Computed values

crystal, symmetry, system, functional, remark, result, experiment
Mn3Te4, "R-3m, #166", -, vdW-DF-C09, -, highest spin moment of any atom 4.372 μB, -
ReSrF6, "R-3, #148", -, HSE06 hybrid DFT, -, highest spin moment of any atom 1.810 μB, -
CrRb2F5, "P4/mmm, #123", -, DFT (PBEsol), -, highest spin moment of any atom 2.459 μB, -
AlRuSr2O6, "Fm-3m, #225", +1.5% biaxial strain in the (001) plane, MS1, not the ground state, highest spin moment of any atom 1.943 μB; strain-induced change in total energy 4.598 meV/atom; mean in-plane stress σ_∥ (positive = tensile) 4.434 GPa, -
ordered Mg0.5Hg0.5MnTe2, "Pm, #6", -, r2SCAN meta-GGA, not the ground state, highest spin moment of any atom 4.589 μB, -
CrZnF6, "R-3, #148", -, HSE06 hybrid DFT, -, highest spin moment of any atom 1.735 μB, -
VSc3O4Br4, "Fmm2, #42", at 1.5 GPa, r2SCAN+D3(BJ)-ATM, -, highest spin moment of any atom 1.635 μB, -
RuRb4O4, "C2/m, #12", -, DFT (PBEsol), -, highest spin moment of any atom 1.028 μB, -
RuMn2C6As6, "P-31m, #162", -, revTPSS, -, highest spin moment of any atom 4.159 μB, -
VMgCaI6, "P312, #149", -, DFT-LDA, -, highest spin moment of any atom 2.479 μB, -
Bi2Mn2Sr, "P-3m1, #164", on the lattice of CaMn2Bi2, HISS, -, highest spin moment of any atom 4.765 μB, -
defect chalcopyrite manganese gallium selenide, -, -3.6% biaxial strain in the (001) plane, mBJ, -, highest spin moment of any atom 4.222 μB, "unstrained MnGa2Se4 (I-4): ordered moment 4.8 μB (for Mn, neutron powder diffraction at 4.2 and 3 K)"
ilmenite nickel titanate, "R-3, #148", "+4.5% uniaxial strain along [1-100], other dimensions held", DFT (PBEsol), not the ground state, highest spin moment of any atom 1.522 μB; strain-induced change in total energy 19.76 meV/atom; uniaxial stress σ (positive in tension) 13.86 GPa, "unstrained NiTiO3 (R-3): ordered moment 2.25 μB (powder, for Ni, neutron diffraction)"
Cs2NiBr5, I4mm, -, PBEsol+SOC, -, highest spin moment of any atom 0.627 μB; largest absolute orbital contribution to an atom's magnetic moment 0.017 μB, -
VClBr3, Pmn21, at 4 GPa, SCAN+rVV10, -, highest spin moment of any atom 1.070 μB, -
MoN2F4, "P-1, #2", -0.8% uniaxial strain along [100], rMS-RPBEl, -, highest spin moment of any atom 1.741 μB, -
AlIrFeHf, "F-43m, #216", on the lattice of HfFeIrIn, PBEsol+SOC, -, highest spin moment of any atom 0.001 μB, -
HfBiFeCaO6, "R3, #146", -, RS-DDH, not the ground state, highest spin moment of any atom 4.088 μB, -
manganese metasilicate, "Pmma, #51", -, PBEsol+SOC, not the ground state, highest spin moment of any atom 4.433 μB; largest absolute orbital contribution to an atom's magnetic moment 0.001 μB, -
Mn4CdSe4Te, "Cm, #8", -, DFT (PBEsol), not the ground state, highest spin moment of any atom 4.353 μB, -
Cu2SnSiO6, Pmm2, -, r2SCAN meta-GGA, not the ground state; doubtful: it relaxed to a cell whose proportions differ from the given one's by over 8%, highest spin moment of any atom 0.705 μB, -
Mo2CaO4, "I41/amd, #141", -, DFT-LDA, -, highest spin moment of any atom 1.412 μB, -
nickel perrhenate, "P-3m1, #164", +1% biaxial strain in the (0001) plane, rVV10, -, highest spin moment of any atom 1.628 μB; strain-induced change in total energy 0.873 meV/atom; mean in-plane stress σ_∥ (positive = tensile) 0.901 GPa, -
Pt3CoO6, "Cmmm, #65", at 2 GPa, LDA+U, not the ground state, highest spin moment of any atom 2.698 μB, -
AlCoMn2, "F-43m, #216", -, HSE06 hybrid DFT, "doubtful: the run may have ended in a false, metastable or unconverged electronic or spin state", highest spin moment of any atom 3.819 μB, -
CoInK2O4, "Cm, #8", -, HLE17, -, highest spin moment of any atom 1.799 μB, -
Fe2GaV, "P4/mmm, #123", on the lattice of VGaRu2, DFT-LDA, -, highest spin moment of any atom 0.000 μB, -
Mg3VO4, P2/c, -1.2% biaxial strain in the (100) plane, DFT (PBEsol), -, highest spin moment of any atom 1.960 μB; strain-induced change in total energy 2.956 meV/atom; mean in-plane stress σ_∥ (positive = tensile) -4.312 GPa, -
Gd2CN2O2, "P-3m1, #164", -, optB88-vdW+U, -, highest spin moment of any atom 6.837 μB, -
Mn4SSeTe2, R3m, on the lattice of Zn4SSeTe2, HISS, -, highest spin moment of any atom 4.605 μB, -
AgTiF6, "P-1, #2", -, HSE06 hybrid DFT, -, highest spin moment of any atom 0.710 μB, -
CuAg2Nb, "P4/mmm, #123", -, DFT-LDA, -, highest spin moment of any atom 0.000 μB, -